Simulation summary

With HSE06 hybrid DFT, we obtain for monoclinic Ti2MnSe4S2 in C2/m a calculated band gap of 0.0 eV.

In the lab, bulk NbNi2Al (Fm-3m) shows a band gap of 0 eV (a metal, no gap). Calculations on the (110) surface of NbNi2Al in P4/mmm (17.6 Å film) with HSE06 hybrid DFT yield a calculated band gap of 0.0 eV.

Calculations on a (110)-cut slab of MgYAuAg (approximately 7 Å thick, with In on the outermost Ag sites) with HSEsol yield a calculated band gap of 0.0 eV.

With MGGAC, we obtain for the (110) surface of Fe3Ge in Fm-3m (8.0 Å film) a calculated band gap of 0.0 eV.

With DFT-LDA, we obtain for triclinic CsInBr3 in P-1 a calculated band gap of 2.5 eV.

With revTPSS, we obtain for a (001)-oriented pyrite-type GeN2 surface (11.7 Å thick) a calculated band gap of 1.4 eV.

Calculations on a (100)-oriented orthorhombic ZrIrCu surface in Cmcm (8.4 Å thick) with HSE03 yield a calculated band gap of 0.0 eV.

When bulk NbB (Cmcm) is measured, the band gap is 0 eV (a metal, no gap). Calculations on a (100)-oriented CrB-type niobium monoboride surface (8.2 Å thick) with r2SCAN+D3(BJ)-ATM yield a calculated band gap of 0.0 eV.

With HSE06 hybrid DFT, we obtain for a (101)-oriented tetragonal Ti4NbGa3 surface in I4/mcm (11.2 Å thick) a calculated band gap of 0.0 eV.

With DFT (PBEsol), we obtain for rhombohedral Na2LiMoO3F3 in R3 a calculated band gap of 3.9 eV.

With HSE06 hybrid DFT, we obtain for a (010)-oriented monoclinic AuAgBiSe3 surface in P2_1/m (8.2 Å thick) a calculated band gap of 1.2 eV.

Calculations on a (010)-oriented monoclinic Rb2HOBr surface in P2_1/m (11.0 Å thick) with HISS yield a calculated band gap of 5.0 eV.

With HSE06 hybrid DFT, we obtain for trigonal Ir2RhCo3 in P3m1 a calculated band gap of 0.0 eV.

Calculations on a (001)-oriented monoclinic dicalcium silicate surface in C2/c (5.9 Å thick) with HSE06 hybrid DFT yield a calculated band gap of 5.3 eV.

With MS1, we obtain for a (001)-oriented orthorhombic indium dibromide surface in Pnna (10.3 Å thick) a calculated band gap of 3.2 eV.

Calculations on a (001)-oriented monoclinic Na2ThAg2Se4 surface in C2/m (6.9 Å thick) with HSE06 hybrid DFT yield a calculated band gap of 2.1 eV.